| Formula | Space group | System | experiment | Theory | Remark | Result |
|---|---|---|---|---|---|---|
| Hf3P2Se2S | Amm2 | at 1.5 GPa | - | PBE | - | volume 20 Å^3/atom |
| ClRb | #225 | on the lattice of KCl | ClRb (Fm-3m): highest zone-centre phonon = 118 cm⁻¹ (film, far-infrared transmission) | PBEsol | without LO-TO splitting | ω_max(Γ) 156 cm-1 |
| HfTaGe2Si2 | C2 | - | - | PBEsol | - | DOS within ~0.2 eV of EF 0.259 states/eV per atom |
| ordered Ta0.5Nb0.5N | #156 | -2% uniaxial strain along [11-20] | - | rSCAN | - | volume 10 Å^3/atom |
| C2NbV | #187 | - | - | MACE-MPA-0 (machine-learned potential) | - | bulk modulus 325 GPa |
| Ga2InN3 | #119 | +2% uniaxial strain along [001], other dimensions held | - | PBEsol | - | average distance from each atom to its closest neighbor 2.003 Å; shortest N–neighbor distance in the first coordination shell 1.973 Å; distance from nitrogen to the furthest atom in its first coordination sphere 2.148 Å |
| Fe2PtNi9 | P4/mmm | - | - | EAM (force field) | - | volume 11 Å^3/atom |
| Mo4S7Se | P3m1 | at 2 GPa | - | MACE-MPA-0+D3(BJ) (machine-learned potential) | - | volume 18 Å^3/atom |
| CdCl4Ni | #12 | -2.4% uniaxial strain along [010] | - | rVV10 | - | maximum local spin moment 1.493 Bohr magnetons; E_strain 2.584 meV per atom; uniaxial stress (tension positive) -1.550 GPa |
| HfO6PbSr2 | #225 | - | - | LDA | - | formation energy from the elements -2.9 eV/atom |
| ordered YCI0.5Br0.5 | - | two-dimensional (2D) nanosheet, +2% uniaxial strain along a shortest lattice vector | - | PBE | - | DOS within ~0.2 eV of EF 0.305 states/eV per atom; E_strain 2.179 meV per atom; in-plane uniaxial stress (+ tensile, − compressive) 1.862 N/m |
| ordered GaP0.2As0.4Sb0.4 | #160 | at 4.5 GPa | - | PBEsol | doubtful | DOS within ~0.2 eV of EF 0.028 states/eV per atom |
| BrHgPSr | #25 | +2% uniaxial strain along [001] | - | GW (G0W0@LDA) | - | calculated Eg 2.1 eV |
| ordered Zn0.5Hg0.5Te | #160 | +2% biaxial strain in the (0001) plane, other dimensions held | - | Stillinger-Weber (force field) | without LO-TO splitting | ω_max(Γ) 256 cm-1 |
| CrKLi2O3 | #62 | - | - | PBE+U | - | volume 13 Å^3/atom |
| GeHfO6Si | #3 | - | - | r²SCAN | - | volume 18 Å^3/atom |